Calculated properties

CaYAlHfO$_{6}$ (P$\bar{1}$, triclinic) by DFT (r2SCAN) -> bulk elastic modulus 193 GPa
Bi$_{10}$Cu$_{11}$Sb$_{2}$S$_{23}$ (Pm, monoclinic) by DFT (r2SCAN) -> bulk elastic modulus 48 GPa
Li$_{2}$La$_{8}$Si$_{6}$O$_{25}$ (P3, trigonal) by DFT (r2SCAN) -> bulk elastic modulus 76 GPa
grossite CaAl$_{4}$O$_{7}$ by r2SCAN+rVV10 -> bulk elastic modulus 125 GPa; vs lab value: bulk modulus = 123 GPa (single crystal, high-pressure synchrotron single-crystal X-ray diffraction)
SrMn$_{3}$(P$_{2}$O$_{7}$)$_{2}$ (P2$_{1}$/c, monoclinic) by r2SCAN+U -> bulk elastic modulus 89 GPa
TbFeSi (P4/nmm) by DFT-PBEsol -> bulk elastic modulus 101 GPa
RbSrAuTe (P4/mmm, tetragonal) by DFT (r2SCAN) -> bulk elastic modulus 23 GPa
TiMo$_{3}$C$_{4}$ (Pm, monoclinic) by DFT (r2SCAN) -> bulk elastic modulus 330 GPa